compound, symmetry, system, theory, result, experimental value
Na2InReO6, P21/c, temperature: 300, r2SCAN, "highest principal lattice thermal conductivity (LTC) at 300 K from an r2SCAN phonon BTE calculation 3.42 W m-1 K-1; isotope-pure κph at T = 300 K, averaged over directions (BTE, r2SCAN) 3.27 W m-1 K-1; four-phonon scattering fraction for heat-carrying modes at 300 K from the Boltzmann transport equation with r2SCAN 11 %; phonon mean free path at 50% cumulative lattice thermal conductivity at 300 K (BTE, r2SCAN) 10.8 nm", -
rhombohedral barium strontium sulfide (BaSrS₂), "R3̄m, No. 166", -, HSE06, computed Eg (direct) 3.54 eV, -
hexagonal LiMgBS₃, "P6₃22, No. 182", -, r2SCAN, density 2.34 g/cm3; decomposition energy (negative if stable) 29 meV atom⁻¹; cohesion energy 4.20 eV/atom, -
trigonal potassium copper selenide (KCu₃Se₂), "P3̄m1, No. 164", -, r2SCAN, density 4.23 g/cm3; cohesion energy 3.44 eV/atom, -
Ra3BaAs2, P-3m1, -, r2SCAN, density 4.64 g/cm3; cohesion energy 3.02 eV/atom, -
rhombohedral bismuth indium selenide (BiInSe₃), "R3m, No. 160", -, HSE06, computed E_gap 1.22 eV, "BiInSe3 (alloy, R-3m): band gap 0.85 eV (film, optical)"
monoclinic thorium iridium boride (ThIrB), "P2₁/c, No. 14", -, PBE, volume 18.4 Å^3/atom, -
rhombohedral TlPb₃S₃F, "R3m, No. 160", -, r2SCAN with spin-orbit coupling, r2SCAN Rashba coefficient αR at the valence band maximum 1.02 eV Å; r2SCAN VBM valley splitting 0.000 meV, -
orthorhombic barium bromide (BaBr₂), "Pbcm, No. 57", -, r2SCAN+rVV10, volume 36.3 Å^3/atom, BaBr2 (Pnma): volume 33.90 Å³/atom (diffraction)
scheelite-type NaIO₄, -, -, the Bethe-Salpeter equation for an X-ray absorption spectrum (on r2SCAN's bands), Bethe–Salpeter O 1s photoabsorption cross section at the lowest-energy peak 3.174 Mb, -
monoclinic Tl₂SeO₃, "Cm, No. 8", -, r2SCAN+rVV10, low-frequency dielectric constant 19.4, -
hexagonal Ti₄AlSiC₂, "P6̄m2, No. 187", "wavelength: 532, thickness: 10", PBEsol, "CIE 1976 a,b chroma 0.00; solar absorptance αs (flat surface) 47 %; light transmittance τv of a layer of thickness 10 nm under daylight illumination 27 %; hyperbolic window width ΔE 0.00 eV; polarization contrast in reflectance at 532 nm 2 points", -
monoclinic Y₂(CO₃)₂(SO₄), "C2, No. 5", -, G0W0 from r2SCAN (with r2SCAN's spin-orbit coupling added), computed Eg^dir (G0W0+SOC) 8.91 eV; lowest direct bandgap relative to the fundamental bandgap (one-shot GW with spin-orbit interaction) 0.00 eV, -
cubic InPb₃ intermetallic, "Pm3̄m, No. 221", -, PBEsol with the coupling to phonons, γ 10.72 mJ/(mol K²), -
cubic PdPb₂ intermetallic, "Fm3̄m, No. 225", -, PBE, heat of formation -0.17 eV/atom, -
HBr phase III, -, -, HSE06, computed Eg (direct) 5.99 eV, -